Simulation summary

[PBE] PdNi3 [Cmmm], +1% uniaxial deformation along [001]: density of states within about 0.2 eV of the Fermi energy = 1.677 states/eV per atom, spin polarization around the Fermi energy = -80.23 %, max. atomic spin moment ms = 0.748 μB, strain energy = 0.685 meV atom⁻¹, uniaxial normal stress (compression negative) = 1.872 GPa
[LDA] ScCdInO4 [R3m]: calculated E_gap = 1.3 eV
[PBEsol] YGa2 [P6/mmm], -3% uniaxial deformation along [0001] (remark: doubtful: two programs disagree under PBEsol): strain energy = 4.343 meV atom⁻¹, uniaxial normal stress (compression negative) = -1.522 GPa
[PET-MAD-S 1.6 (machine-learned potential)] Sn3Sb4 [P63/m]: ΔHf = 0.2 eV/atom
[PBE] PdNiZn2 [Pmmm], +1.2% shear strain between [100] and [001]: average distance from each atom to its closest neighbor = 2.567 Å, shortest bond length from Pd to its first coordination sphere = 2.641 Å, longest Pd bond length in the first coordination shell = 2.829 Å
[MACE-MPA-0+D3(BJ) (machine-learned potential)] YGa4N5 [Immm]: volume = 11 Å3/atom
[GLLB-SC] Sn2AsF [Pmn21]: calculated E_gap = 0.7 eV
[PBE+U] BaB2VO6 [R-3]: lattice parameter a = 5.050 Å, length of lattice vector c = 16.74 Å
[PBEsol] copper antimony disulphide [R3m], P = 2 GPa: volume = 21 Å3/atom [observed: CuSbS2 (Pnma) at ambient pressure: volume = 20.70 Å³/atom (diffraction)]
[PBEsol] rock-salt AgCl [Fm-3m], +3% shear strain between [001] and [110]: average distance from each atom to its closest neighbor = 2.723 Å, shortest bond length from Ag to its first coordination sphere = 2.723 Å, longest Ag bond length in the first coordination shell = 2.723 Å
[r²SCAN+D3(BJ)-ATM] In5ScN6 [P31m], on the lattice of In5AlN6: electron effective mass = 0.17 mₑ
[PET-MAD-S 1.6 (machine-learned potential)] MoNbCN [Pmm2]: shear modulus (VRH average) = 175.0 GPa, isotropic Young's modulus in the Voigt–Reuss–Hill (VRH) scheme = 430.7 GPa, Poisson's ratio (Voigt–Reuss–Hill average) = 0.231, polycrystalline longitudinal elastic wave velocity vl = 7.766 km/s, polycrystalline transverse sound velocity = 4.596 km/s, θD from elastic constants = 686.4 K
[HSE06] GaAl2PAs2 [Cm], -2.25% biaxial strain in the (001) plane: calculated min. direct gap = 2.213 eV
[optB88-vdW] VPtTe4 [P2/m], [100]–[010] shear strain: +6.75%: density of states within about 0.2 eV of the Fermi energy = 0.621 states/eV per atom, spin polarization around the Fermi energy = 49.69 %, max. atomic spin moment ms = 1.837 μB
[r²SCAN] hexagonal trilithium antimonide: hole eff. mass (directional harmonic avg.) = 0.474 mₑ
[PW91] PtNiGe2 [P21/m]: density of states within about 0.2 eV of the Fermi energy = 0.349 states/eV per atom
[r²SCAN+SOC] SrBiO2I [Cmcm]: K0 = 41 GPa
[CHGNet 0.3.0 (machine-learned potential)] wurtzite HgTe [P63mc] (remark: without LO-TO splitting): highest Γ-point phonon frequency = 75 1/cm [observed: HgTe (zinc blende, F-43m): highest zone-centre phonon = 116 cm⁻¹ (film, 1.5 K, resonant Raman scattering)]
[LAK] TaNbP2 [Imm2], +4.5% shear strain between [010] and [001]: strain energy = 10.84 meV atom⁻¹, τ = 4.955 GPa
[LAK] Hf3NbFe8 [P3m1], +1.6% uniaxial strain along [0001]: density of states within about 0.4 eV of the Fermi energy = 0.516 states/eV per atom, spin polarization around the Fermi energy = 17.86 %, max. atomic spin moment ms = 2.670 μB
[rVV10] ε-molybdic anhydride, +1.6% uniaxial deformation along [010]: longest Mo bond length in the first coordination shell = 1.976 Å, mean transverse strain ε_trans = -0.764 %
[PBE+D3(BJ)] In2Ga2SSe3 [P3m1], biaxially strained by +1.2% in the (0001) plane: electron effective mass = 0.10 mₑ
[PBEsol] rock-salt SrSe [Fm-3m], -1.2% uniaxial strain along [001]: mass density = 4.696 g/cm^3, average distance from each atom to its closest neighbor = 3.061 Å, shortest bond length from Sr to its first coordination sphere = 3.061 Å, longest Sr bond length in the first coordination shell = 3.102 Å, mean transverse strain ε_trans = 0.148 % [observed: unstrained SrSe (Fm-3m): density = 4.54 g/cm³]
[PBEsol] MnFeCo3Ni3 [P4mm]: magnetic moment per atom = 1.3 Bohr magnetons per atom